DFT results

When M-fergusonite TbNbO4 is calculated with hybrid DFT (HSE06) (remark: 4f levels left out), the theoretical Eg^dir is 5.37 eV.

We ran hybrid DFT (HSE06) on CuBeGaSe3 (#8) and found that its theoretical Eg^dir is 1.79 eV and its theoretical electronic band gap Eg with SOC included is 1.77 eV.

We ran hybrid DFT (HSE06) on Mg4Nb2O9 (#165) and found that its theoretical Eg^dir is 5.27 eV and its theoretical electronic band gap Eg with SOC included is 5.24 eV.

When Ba3CoO5 (#140) is calculated with hybrid DFT (HSE06), the theoretical Eg^dir is 2.06 eV.

We ran hybrid DFT (HSE06) on BeCdSi2P4 (C2) (no spin) and found that its theoretical Eg^dir is 2.04 eV and its theoretical density is 3.34 g/cm3.

When CsHgSbSe3 (#36) is calculated with HSEsol, the theoretical Eg^dir is 1.77 eV, the theoretical electronic band gap Eg with SOC included is 1.38 eV, the theoretical density is 6.11 g/cm3 and the decomposition energy ΔEd (compound minus competing phases) is 38 meV per atom. When CsHgSbSe3 (Cmcm) is measured, the band gap is 1.6 eV (powder, diffuse reflectance). When CsHgSbSe3 (orthorhombic) is measured, the band gap is 1.65 eV.

When ZnIn4P4S (#160) is calculated with hybrid DFT (HSE06), the theoretical Eg^dir is 1.38 eV and the theoretical electronic band gap Eg with SOC included is 1.33 eV.

When Tl2BaCr2O8 (#166) is calculated with hybrid DFT (HSE06), the theoretical Eg^dir is 4.05 eV, the theoretical density is 5.85 g/cm3 and the decomposition energy ΔEd (compound minus competing phases) is -2 meV per atom.

When Cu2GaAlS4 (I-4) is calculated with hybrid DFT (HSE06), the theoretical Eg^dir is 2.61 eV.

We ran hybrid DFT (HSE06) on ScCrO3 (#161) and found that its theoretical Eg^dir is 4.62 eV.

When Cu2SiO3 (#19) is calculated with hybrid DFT (HSE06), the theoretical Eg^dir is 1.66 eV.

We ran hybrid DFT (HSE06) on Ca3Al3N5 (#2) and found that its theoretical Eg^dir is 3.96 eV, its theoretical density is 3.11 g/cm3 and its decomposition energy ΔEd (compound minus competing phases) is -7 meV per atom.